Computed values

SbTiZn2 (#119) (at the lattice parameters of ZrZn2Sb) was studied in OFR2, where its density of states within about 0.2 eV of the Fermi energy equals 0.528 states/eV per atom and its ⟨v_F⟩ equals 3.745 10⁵ m/s.
Within MS0, KNa4Rb3S4 (#107) is found to have a volume of 27.2 Å^3/atom.
SrCaLi2Sn2 (P-3m1) was studied in PBEsol, where its D_calc equals 4.019 g/cm3, its mean distance to the closest neighbouring atom equals 3.009 angstrom, its length of lattice vector a equals 4.895 angstrom, its unit-cell edge length c equals 7.545 angstrom and its average first-shell bond length around the Li site equals 2.971 angstrom.
Within r2SCAN, Al2InN5Sc2 (#160) is found to have a computed minimum direct energy gap of 2.082 eV.
BaNiSi2 (#160) was studied in HSE06, where its volume equals 20.6 Å^3/atom.
CaMg2N2 (#164) (-2.25% [0001] uniaxial strain) was studied in HSE06, where its computed minimum direct energy gap equals 3.356 eV. In experiments on unstrained CaMg2N2 (trigonal P-3m1), the band gap is 3.2 eV (powder, 300 K, diffuse reflectance).
Hf2N2S (#164) (+0.75% [0001] uniaxial strain) was studied in r2SCAN, where its average transverse strain equals -0.160 %.
Within PBEsol, MgPd2SrZn (#119) is found to have a ρ_0λ along c of 17.15 10⁻¹⁶ Ω m².
Cd3ZnS2Te2 (P3m1) (at 4.5 GPa) was studied in PET-MAD-S 1.6 (machine-learned potential), where its lowest ω_opt(Γ) (< 0 if imaginary) equals 22.53 cm-1.
AgH6Rb2Rh (#164) ((0001) in-plane biaxial strain of -4.5%, no out-of-plane cell relaxation) was studied in HSE12s, where its computed bandgap equals 3.49 eV.
Sn5S2Te3 (Cm) (-2% biaxial strain in the (001) plane) was studied in r2SCAN, where its lowest ω_opt(Γ) (< 0 if imaginary) equals 34.65 cm-1.
Within r2SCAN, Ir2MgSn2 (#164) (+1.5% (11-20) biaxial strain) is found to have a density of states within about 0.2 eV of the Fermi energy of 0.374 states/eV per atom, a strain energy of 6.073 meV atom⁻¹ and a ⟨σ_∥⟩ (tension positive) of 3.388 GPa.
Within MGGAC, AlNO4 (#4) is found to have an electron effective mass of 0.55 m0.
Within PET-OMAD-S (machine-learned potential), CdCu2Se2SiTe2 (#42) (remark: without LO-TO splitting) is found to have a highest-frequency Γ mode without LO–TO splitting of 372 cm-1.
IrNbPb (#216) was studied in PBEsol on HSE06 bands + spin-orbit coupling, where its direction-averaged μ_e at 300 K equals 403.9 cm² V⁻¹ s⁻¹ and its μ_h (300 K, directional average) equals 95.80 cm² V⁻¹ s⁻¹.
Within PBEsol, VMo2S5Se (P3m1) is found to have a computed bandgap of 0.00 eV.
Within r2SCAN, C4TaTi2V (#166) is found to have a density of states within about 0.2 eV of the Fermi energy of 0.318 states/eV per atom.
AgCuSb (F-43m) (-4.5% biaxial strain in the (001) plane) was studied in r2SCAN, where its density of states within about 0.2 eV of the Fermi energy equals 0.336 states/eV per atom, its ⟨v_F⟩ equals 9.445 10⁵ m/s and its ⟨σ_∥⟩ (tension positive) equals -4.375 GPa.
Within LDA, BaSrNb2O6 (Fm-3m) is found to have a density of states within about 0.2 eV of the Fermi energy of 0.225 states/eV per atom.
Within MS0, C2NbSi2W3 (#156) is found to have a computed bandgap of 0.00 eV.
CaCuP (P63/mmc) was studied in HSE06 (remark: doubtful: it includes the strain energy of another functional's geometry), where its E_form equals -0.95 eV/atom.
Within vdW-DF-cx, InY2Zn (#123) (+2.4% [001] uniaxial strain) is found to have a density of states within about 0.2 eV of the Fermi energy of 0.738 states/eV per atom, a ⟨v_F⟩ of 3.168 10⁵ m/s, a strain energy of 2.237 meV atom⁻¹ and a uniaxial tensile stress (negative in compression) of 1.107 GPa.
Al3Mn2Ni (#123) was studied in HSE06 (remark: doubtful), where its bulk modulus K equals 94 GPa.
Within PET-OMAD-S+D3(BJ) (machine-learned potential), Cs2I4Se (#139) (-3% (001) biaxial strain) is found to have a volume of 42.7 Å^3/atom.